Simulation summary

Calculations on Ag2LiPt9 (P-3m1) (+0.8% biaxial strain in the (0001) plane) with SevenNet-0 (machine-learned potential) yield an E_strain of 1.405 meV/atom and an average in-plane stress (σ_xx + σ_yy)/2 (tensile > 0) of 1.749 GPa.
With r2SCAN, we obtain for Co2GaMn (P4/mmm) (P4/mmm order with 67% unlike pairs) a formation energy of -0.22 eV/atom. As measured, Co2GaMn (Fm-3m) has a formation enthalpy of -120 kJ/mol (powder, 298 K, high-temperature direct synthesis calorimetry).
Calculations on cotunnite HfO2 (Pnma) (-1.5% biaxial strain in the (001) plane) with r2SCAN yield a reciprocal of the direction-averaged inverse hole effective mass of 1.004 m_0, an E_strain of 7.043 meV/atom and an average in-plane stress (σ_xx + σ_yy)/2 (tensile > 0) of -7.535 GPa.
Calculations on α-Fe2O3 (R-3c) with PBEsol (remark: doubtful) yield a formation energy of -1.25 eV/atom. Experimentally, it has a formation enthalpy of -824.2 kJ/mol, or -1.708 eV/atom (α, 298 K).
Calculations on SeSiTi (P4/nmm) with PBEsol yield a theoretical density of 5.445 g/cm³, a mean NN distance of 2.569 angstrom, a unit-cell parameter a of 3.467 angstrom, a c of 7.860 angstrom and a Ti-site bond length averaged over the 9 nearest neighbours of 2.670 angstrom.
Calculations on hexachlorobenzene (perchlorobenzene) (+1% biaxial strain in the (100) plane, other dimensions held) with r2SCAN+D3(BJ)-ATM yield an electron effective mass m* of 0.80 m_0.
Calculations on WPd4 (I4/m) with r2SCAN yield a theoretical density of 13.61 g/cm³, a mean NN distance of 2.718 angstrom, a unit-cell parameter a of 6.224 angstrom, a c of 3.839 angstrom and a Pd-site bond length averaged over the 12 nearest neighbours of 2.764 angstrom.
With r2SCAN, we obtain for B2GaIn4P7 (Imm2) (+1% biaxial strain in the (010) plane) a longest B–X distance (X = first-shell neighbor) of 2.228 angstrom and a perpendicular strain ε_⊥ along the (010) normal of -0.534 %.
Calculations on CI4 (C2/c) (at 8 GPa) with LDA yield a calculated band-gap energy of 0.47 eV.
Calculations on Mg2O7Sb2 (C2/m) with PBEsol yield an electron effective mass m* of 0.33 m_0.
Calculations on C3H3IO2 (Cmce) (at 2 GPa) with r2SCAN+D3(BJ) yield an electron effective mass m* of 1.75 m_0.
With PBEsol, we obtain for hexagonal terbium sesquioxide (+1% biaxial strain in the (0001) plane) an atomic volume of 13.5 Å3/atom. Measurements on unstrained Tb2O3 (C2/m) find a volume of 14.19 Å³/atom (diffraction).